Simulation summary

Calculations on a neutral Se antisite on the Te site (SeTe) in PtSeTe (#156) (27-atom cell) with PBE (remark: doubtful) yield a DOS within ~0.4 eV of E_F of 0.320 states/eV per atom. With PBE0@PBE, we obtain for a sheet of Sb2S3 (#62) (2 layers) a CBM depth below vacuum of 3.63 eV. Calculations on the (111) surface of NiSi2 (Fm-3m) (15.6 Å film) with PBEsol yield an E_surf of 1.22 J/m². Calculations on a (11-20) slab of InGaP2 (#156) (8.1 Å film) with AM05 yield a CBM depth below vacuum of 3.53 eV. With HSE06@PBE, we obtain for PbSbO2Br (#107) a calculated direct band gap of 3.095 eV. In experiments on PbSbO2Br (alloy, I4/mmm), the band gap is 2.67 eV (UV/Vis diffuse reflectance). Calculations on WMo2 (#164) with LDA yield a DOS within ~0.2 eV of E_F of 0.558 states/eV per atom and a ⟨v_F⟩ of 7.670 10⁵ m/s. With LDA, we obtain for h-MgO (#194) a calculated band gap of 3.20 eV. In the lab, MgO (rock salt, Fm-3m) shows a band gap of 7.7 eV. With PBE0@PBE, we obtain for a (010) slab of GeSiO4 (#65) (6.1 Å film) a valence band maximum below the vacuum level of 9.72 eV. Calculations on a sheet of Sb2Te3 (#166) (2 layers) with PBEsol+D3(BJ) yield a calculated band gap of 0.40 eV. In experiments on bulk Sb2Te3 (layered quintuple-layer structure, R-3m), the band gap is 0.2 eV (scanning tunneling spectroscopy). Calculations on a Mg-for-Al substitution (MgAl) in Ga2AlAs3 (#119) (1 in 5) with PBE yield a calculated largest gap near E_F of 0.567 eV and a calculated electronic gap between occupied and empty levels of 0.000 eV. Calculations on Na2TeO3 (#150) with MACE-MPA-0+D3(BJ) (machine-learned potential) yield a volume of 15.0 Å^3/atom. Measurements on Na2TeO3 (P21/c) find a volume of 14.67 Å³/atom (diffraction). With PBEsol, we obtain for a neutral Li interstitial (Li_i) in 2H delafossite CuGaO2 (32-atom cell) a maximum change in position of a host atom of 0.273 Å. Calculations on L12 YIn3 with PBE yield a DOS within ~0.2 eV of E_F of 0.464 states/eV per atom. Calculations on a (010) slab of WMoGeSi3 (#38) (9.1 Å film) with WC yield an electron work function of 4.38 eV. Calculations on the neutral Sn vacancy (VSn) in HfSnO4 (#65) (24-atom cell) with PBEsol yield a mean outward displacement of first-shell atoms from the defect site of 0.186 Å and a maximum change in position of a host atom of 0.498 Å. Calculations on Fe substituting for Ga in zinc-blende GaAs (F-43m) (1 in 16) with HSE06 yield a calculated largest gap near E_F of 0.977 eV, a calculated electronic gap between occupied and empty levels of 0.977 eV and a largest local magnetic moment (spin contribution) of 3.663 μ_B. When undoped GaAs (sphalerite, F-43m) is measured, the band gap is 1.43 eV (at Γ).